r²SCAN+rVV10 predicts that BaCN2 (R-3m) has a shear modulus of 16 GPa and a Young's modulus (Y) of 43 GPa.

r²SCAN+rVV10 gives orthorhombic B2AsP (Pna21) a ρ of 4.21 g/cm3, an energy above the convex hull of competing phases of 20 meV per atom and a cohesive energy of 5.09 eV per atom.

DFT (r2SCAN) gives a (1 1 0)-oriented surface of cubic Y2Pd6B (Fm-3m) a specific surface energy of 1.56 J/m².

DFT (r2SCAN) gives a (1 2 0)-oriented surface of tetragonal Fe4Ni5Al10 (I4/m) a workfunction of 4.70 eV.

hybrid DFT (HSE06) predicts that cubic GeO2 (germania) (Pa-3) has a theoretical band gap of 3.19 eV. Experimentally, GeO2 (rutile, P42/mnm) has a band gap of 4.68 eV.

r²SCAN+rVV10 gives hexagonal CsTi3Sn2Sb3 (P6/mmm) a theoretical band gap of 0.00 eV.

DFT (r2SCAN) predicts that monoclinic Li2ZnSnSe2S2 (P21) has a ρ of 3.77 g/cm3, an energy above the convex hull of competing phases of 11 meV per atom and a cohesive energy of 3.35 eV per atom.

hybrid DFT (HSE06) predicts that orthorhombic MgAlSbTe (Pmn21) has a theoretical minimum direct energy gap of 2.33 eV and a theoretical E_g (with SOC) of 2.16 eV.

hybrid DFT (HSE06) predicts that orthorhombic CuAlBr4 (copper(I) tetrabromoaluminate) (Pnma) has a theoretical band gap of 3.98 eV. In the lab, CuAlBr4 (P-42c) shows an optical gap of 4.39 eV (powder, diffuse reflectance onset).

DFT-PBEsol predicts that monoclinic Tc3Si (C2/m) has a bulk elastic modulus of 304 GPa.

r²SCAN for the defects, against the other code's G0W0 band edges predicts that monoclinic Ba2Y2Si2O9 (P21/c) has a p-type Fermi-level pinning energy relative to the G₀W₀ valence band maximum of 3.04 eV.

DFT (r2SCAN) predicts that Zr3Pt2CuIn2Sb (Cm) has a formation energy of -0.84 eV per atom.

r²SCAN+rVV10 predicts that NaPb14GdTe24 (P1) has an average volume per atom of 33.8 A^3/atom.

hybrid DFT (HSE06) gives tetragonal CaGeO3 (calcium metagermanate) (I41/a) a theoretical band gap of 4.58 eV.

hybrid DFT (HSE06) gives ZnNiP2S6 (C2) a theoretical minimum direct energy gap of 2.78 eV.

DFT-PBEsol gives a (10-11)-oriented surface of hexagonal LaPdSe (P63/mmc) a specific surface energy of 0.77 J/m².